GGA-PBEsol predicts that Hf4NiRh (F-43m) (compare: elements) has a GGA-PBEsol atomic volume of 18.16 Å^3/atom and an energy of formation ΔEf (GGA-PBEsol) of -0.468 eV atom⁻¹.
r²SCAN gives lithium ruthenate (Li2RuO3) (C2/m) (remark: the magnetic order is undecided) a net magnetic moment μ of 0.00 μB/atom.
HSE gives Sr4ZrTi3O12 (Pmmm) a ΔEf of -3.29 eV atom⁻¹.
HSE predicts that wurtsalt ZnZrN2 (P3m1) has a Nv*K* for holes (HSE06) of 1.4, a smallest principal hole effective mass (HSE06) of 0.51 mₑ, a HSE06 hole effective mass along the heaviest direction of 1.71 mₑ, a minimum vertical separation between the two highest valence bands near the VBM (HSE06) of 0.03 eV, an assured hole Fermi surface complexity factor (HSE06) of 1.4 and an assured hole density-of-states effective mass (HSE06) of 0.84 mₑ.
OFR2 gives GaTi3N2 (P6_3/mmc) a ΔEf of -1.52 eV atom⁻¹.
DD-r2SCANH with spin-orbit coupling gives Na3Ca2BiO6 (Fddd) a DD-r2SCANH minimum direct gap minus fundamental gap of 0.00 eV.
r²SCAN gives LiLa8Zn7C8 (Cm) a bulk modulus K of 58 GPa.
r2SCAN+rVV10 predicts that Ba2BiIrO6 (R-3) has a calculated direct gap Eg^dir of 0.25 eV.
r2SCAN+rVV10 gives Cu2HgSiTe2Se2 (C2) a calculated density of 6.44 g/cm^3, a signed distance to the hull of all other phases (positive above) of 31 meV/atom and a cohesive energy (E_coh) of 3.25 eV atom⁻¹.
r²SCAN predicts that InGeTe3 (R-3) has a bulk modulus K of 18 GPa.
r2SCAN+rVV10 gives Mg4Zr3 (I4/mmm) a bulk modulus K of 61 GPa.
HSEsol gives Sr8Ca15VSb16 (Cm) a calculated density of 3.92 g/cm^3 and a signed distance to the hull of all other phases (positive above) of 26 meV/atom.
When Cs2MoO4 (Pnma) is measured, the volume is 23.15 Å³/atom (diffraction). r²SCAN gives alpha-cesium molybdate (Pnma) an atomic volume of 23.2 Å^3/atom.
r2SCAN+U predicts that ScV2O6 (Pc) has a shear modulus G of 69 GPa and a Young's modulus of elasticity of 175 GPa.
r2SCAN+rVV10 predicts that Mo3N2 (Fddd) has an average surface energy γ_avg of the Wulff particle of 2.40 J/m², a dominant facet family's share of the equilibrium crystal shape (ECS) area of 44 %, an equilibrium morphology flatness of 1.2, an elongation of the equilibrium crystal habit of 1.08, a sphericity of the Wulff shape of 0.91 and an E_form (5 nm NP) of -0.224 eV atom⁻¹.
r2SCAN+rVV10 predicts that SrHg2In2 (I4/mmm) has an atomic volume of 26.6 Å^3/atom.